Rb2MoO2S2 (C2/c) by HSE12s -> calculated direct band gap 3.344 eV
MgGeO3 (P2_1/m) by HSE06+D3 -> calculated direct band gap 5.401 eV [lab value: MgGeO3 (Pbca): optical gap 5.68 eV (polycrystal, 295 K, diffuse reflectance)]
CsPOBrCl3 (P1) by DD-r²SCANH -> calculated direct band gap 5.957 eV
ZrSn2S5Se (P3m1) by HSE06+D3(BJ) -> calculated direct band gap 2.063 eV